DFT results

Task: estimate the GGA-PBEsol result for FeTiV$_2$ (space group Immm).
Answer: atomic volume 12.7 Å³ per atom

Q: What does GGA-PBEsol give for NiTiO3 (space group R3) (remark: doubtful: the cell isn't fully relaxed)?
A: The atomic volume is 9.8 Å³ per atom.
Experiment gives NiTiO3 (R-3) a volume of 10.08 Å³/atom (diffraction).

Q: What does PET-MAD-S 1.6 (machine-learned potential) give for BaB6 (space group Pm-3m)?
A: The atomic volume is 11.1 Å³ per atom.
As measured, it has a volume of 11.11 Å³/atom (diffraction).

Task: estimate the MS0 result for CsHgLiTe$_2$ (space group I$\bar{4}$m2).
Answer: atomic volume 34.1 Å³ per atom

Q: What does r2SCAN+rVV10 give for MoSeTe$_5$Ti$_2$ (space group Cm)?
A: The atomic volume is 26.0 Å³ per atom.

Q: What does rVV10 give for Sn2H2Cl4 (space group P21/c) (at 1 GPa)?
A: The atomic volume is 22.8 Å³ per atom.

Q: What does SevenNet-0 (machine-learned potential) give for LaOSi (space group R$\bar{3}$m)?
A: The atomic volume is 20.4 Å³ per atom.

Q: What does DFT-LDA give for LuSiO (space group R-3m)?
A: The atomic volume is 15.5 Å³ per atom.

Task: estimate the PET-OMat-S (machine-learned potential) result for In$_2$K$_2$S$_3$Te (space group C2).
Answer: atomic volume 33.4 Å³ per atom

Task: estimate the rigid-ion Morse (force field) result for 2H-cuprous chromite (+0.75% biaxial strain parallel to (0001)).
Answer: atomic volume 11.4 Å³ per atom
As measured, unstrained CuCrO2 (P63/mmc) has a volume of 10.92 Å³/atom (diffraction).

Q: What does GGA-PBEsol give for Mg2Pt4B (space group Cmmm) (-1% biaxial strain in the (001) plane)?
A: The atomic volume is 14.6 Å³ per atom.

Q: What does mBEEF give for AuCuRb$_2$Te$_2$ (space group C2/m)?
A: The atomic volume is 40.3 Å³ per atom.